According to WC, Pd2Au3 [P4/mmm] has a calculated band gap of 0.00 eV.

According to DFT (LDA), W2S3Se [Cm] (-2% biaxial strain in the (100) plane) (remark: doubtful: it includes the strain energy of another functional's geometry) has an energy relative to the unstrained cell of 3.766 meV/atom.

At the DFT-PBEsol level, monoclinic ordered Hf0.5Zr0.5O2 [Pc] (uniaxial [001] strain of +2.25%, laterally clamped) (remark: doubtful) shows a hole mass (harmonic mean over directions) of 2.529 m_e.

At the DFT-PBEsol level, orthorhombic ordered Ga0.75Al0.25P [Pmm2] (+1.12% [100]/[010] shear strain) shows an energy relative to the unstrained cell of 0.282 meV/atom and a shear stress of 0.399 GPa.

At the DFT (LDA) level, rock-salt AgF [Fm-3m] shows a mean Fermi velocity of 2.242 10⁵ m/s.

At the PET-OMat-S (machine-learned potential) level, cubic ordered Os2Al0.5Ga0.5O4 [F-43m] (remark: without LO-TO splitting) shows a highest zone-center phonon frequency of 589 cm-1.

According to PBE0, monoclinic InGaScAlO6 [Cm] (+2.4% biaxial strain in (001), no Poisson relaxation) has a calculated band gap of 4.95 eV.

At the DFT (LDA) level, In4As3Sb [Cm] shows a volume of 29.3 Å³/atom.

According to DFT-PBEsol, orthorhombic Pb2SnSeTe2 [Imm2] (+0.8% equibiaxial strain in (010)) (remark: doubtful: the gap is so narrow that the bands may be crossed or inverted) has a calculated band gap of 0.03 eV.

According to SevenNet-l3i5 (machine-learned potential), wurtzite indium phosphide (+0.8% [1-100] uniaxial strain) has a lowest optical phonon at the zone centre (negative if imaginary) of 68.11 cm⁻¹.

According to DFT-PBE, a two-dimensional crystal of ordered PbS0.5Se0.5 (in-plane uniaxial ε = +1%, ⊥ shortest lattice translation) has a calculated band gap of 1.41 eV.

According to HSE06@PBE, tetragonal K2LiInCl6 [P4/mmm] has a calculated band gap of 2.65 eV.

According to DFT-PBEsol, BaSrHf2O6 [Imm2] (on the lattice of BaSrTi2O6) has a hole mass (harmonic mean over directions) of 0.779 m_e.

At the DFT-PBEsol level, orthorhombic TiWO5 [Pmn21] (-0.5% equibiaxial strain in (010)) shows a calculated smallest direct gap of 1.553 eV.

According to PET-OMAD-S (machine-learned potential), monoclinic Mo2Re2ZnAl [Cm] (remark: without LO-TO splitting) has a highest zone-center phonon frequency of 350 cm-1.

According to DFT-PBEsol, tetragonal LaCo2As2 [I4/mmm] (using the LaPd2As2 cell parameters) has a net magnetic moment of 0.40 μB/atom. When LaCo2As2 (I4/mmm) is measured, the net moment is 0.176 μB/atom (with 1.98 Co atoms per formula unit, at 10 K, from the magnetisation in a field, on a polycrystal).

At the LAK level, cubic Cs2CdPbBr6 [Fm-3m] (-1% equibiaxial strain in (001)) shows a mean electron effective mass of 0.29 m_e.

According to optB88-vdW, WMoS4 [P-6m2] (-3% biaxial strain in the (0001) plane) has a mean electron effective mass of 0.46 m_e.

At the GFN1-xTB (tight binding) level, Ge2Si3 [R3m] (-1.2% biaxial strain in the (0001) plane) shows a volume of 22.5 Å³/atom.

At the DFT (LDA) level, LaY2ScO6 [R3] (-2% uniaxial strain along [11-20]) shows a volume of 13.5 Å³/atom.

At the MACE-MPA-0 (machine-learned potential) level, orthorhombic WB4 (tungsten tetraboride) [Immm] (+0.75% equibiaxial strain in (001)) shows a lowest optical phonon at the zone centre (negative if imaginary) of 228.5 cm⁻¹.

At the rVV10 level, SnTiS2Se2 [P3m1] shows a bulk modulus of 37 GPa.

At the DFT-PBE level, rhombohedral Mn2Ir4HgGe [R-3m] (-3% equibiaxial strain in (0001)) shows a density of states within about 0.2 eV of the Fermi level of 0.563 states/eV per atom, a spin polarisation near the Fermi level of 80.95 %, a largest spin moment on one atom of 3.299 μB, an energy relative to the unstrained cell of 31.51 meV/atom and a mean in-plane stress, positive in tension of -11.33 GPa.

At the PBE0@PBE level, a two-dimensional crystal of MoTe2 (molybdenum ditelluride) shows an electron affinity of 3.02 eV.